Calculations on C2As2O6S2 (C2/c, no. 15) (under 6 GPa pressure) with r2SCAN+D4+SOC yield an average volume per atom of 13.1 Å3/atom.

Calculations on In3S4 (P-43m, no. 215) with DFT-LDA yield an average volume per atom of 25.9 Å3/atom. As measured, In3S4 (Fd-3m) has a volume of 22.02 Å³/atom (diffraction).

Calculations on FePt3Ni12 (P4/mmm, no. 123) with MGGAC yield a net spin moment of 0.83 μ_B/atom.

With GGA-PBEsol, we obtain for RbMg4Bi3 (P4/mmm, no. 123) an average volume per atom of 32.0 Å3/atom.

Calculations on Sr2SiS4 (P21/m, no. 11) with HSE06 hybrid DFT yield an average volume per atom of 24.7 Å3/atom.

Calculations on InAl3P3Sb (Pmm2, no. 25) with rev-vdW-DF2 yield an average volume per atom of 24.2 Å3/atom.

Calculations on Hg2SeTe (R3m, no. 160) with PET-OMat-S (machine-learned potential) yield an average volume per atom of 33.9 Å3/atom.

Calculations on Lu2CCl2 (R-3m) (-1% uniaxial strain along [1-100]) with rev-vdW-DF2 yield a calculated energy band gap of 0.81 eV.